First-principles data

VPtS$_{2}$Se$_{2}$ [C2/m] / r²SCAN+rVV10 / net magnetization 0.21 μ_B/atom
BiRuO$_{3}$ (bismuth ruthenium oxide) [R3m] / DFT (PBEsol) / net magnetization 0.03 μ_B/atom
MnVS$_{4}$ (manganese vanadium sulfide) [Cmmm] / DFT (PBE) (remark: doubtful) / net magnetization 0.38 μ_B/atom
iron platinum (FePt) [Pm-3m] / DFT (PBE) (remark: not the ground state) / net magnetization 1.72 μ_B/atom [experiment: FePt (L1_0, P4/mmm): saturation moment per atom 1.7 μB (approximate value, magnetometry)]
ordered Sr$_{0.5}$Ca$_{0.5}$FeBi$_{2}$ [P4mm] / rSCAN (remark: not the ground state) / net magnetization 0.80 μ_B/atom
BaCaFeNbO6 [F-43m], on the lattice of SrCaFeNbO6 / DFT (PBE) (remark: doubtful) / net magnetization 0.49 μ_B/atom
orthorhombic Ag4NbTiSc2 [Pmm2, #25] / DFT (PBEsol) / net magnetization 0.17 μ_B/atom
Cs$_{5}$Mn$_{2}$FeO$_{6}$ (cesium manganese iron oxide) [I-42d] / r2SCAN meta-GGA / net magnetization 0.36 μ_B/atom
TiVO4 [I-4m2] / DFT (PBE) / net magnetization 0.16 μ_B/atom
lithium niobate-type TiFeO$_{3}$, +0.5% (0001) biaxial strain / DFT (PBE) / net magnetization 0.00 μ_B/atom
Pd3Ni5 [Pm], -2.4% biaxial strain in the (001) plane / AM05 / net magnetization 0.53 μ_B/atom
Ba$_{2}$ZrMoO$_{6}$ (barium zirconium molybdenum oxide) [Fm-3m], -3.6% uniaxial deformation along [111], cell otherwise fixed / DFT (PBEsol) / net magnetization 0.05 μ_B/atom
TiNbO$_{4}$ (titanium niobium oxide) [I-4m2] / DFT (PBE) / net magnetization 0.09 μ_B/atom
vanadium(IV) oxide (VO$_{2}$) [I4/m], at 5 GPa / DFT (PBE) / net magnetization 0.33 μ_B/atom
L12 Pd$_{3}$Fe / revPBE / net magnetization 1.07 μ_B/atom [experiment: saturation moment per atom 1.06 μB (Cu3Au type, 300 K)]
Mg$_{5}$Cu$_{2}$O$_{7}$ (magnesium copper oxide) [C2/m] / r2SCAN meta-GGA / net magnetization 0.14 μ_B/atom
LaCrTeO$_{6}$ [P-31c] / SCAN / net magnetization 0.33 μ_B/atom
D03 Fe$_{3}$Ge / DFT (PBEsol) / net magnetization 1.29 μ_B/atom [experiment: saturation moment per atom 1.323 μB (saturation magnetisation)]
La4CoZnO8 [Cmmm] / r2SCAN meta-GGA / net magnetization 0.00 μ_B/atom
ordered Ba$_{0.5}$Ca$_{0.5}$RuO$_{3}$ [I-42m], using the SrCaRu$_{2}$O$_{6}$ cell parameters / DFT (PBEsol) / net magnetization 0.32 μ_B/atom
B20 manganese silicide / DFT (PBE) / net magnetization 0.44 μ_B/atom [experiment: saturation moment per atom 0.2 μB (B20, spontaneous moment per Mn; helimagnetic in zero field)]
Fe$_{5}$Ni$_{3}$ intermetallic [Cmmm] / LAK / net magnetization 2.07 μ_B/atom [experiment: Fe0.625Ni0.375 (alloy): saturation moment per atom 1.914 μB (2 K, mean moment, mainly fcc)]
TaCrN2 [P4/mmm] / revTPSS / net magnetization 0.60 μ_B/atom
BaTi$_{2}$HfO$_{6}$ (barium titanium hafnium oxide) [R32], at 9 GPa / DFT (PBE) / net magnetization 0.13 μ_B/atom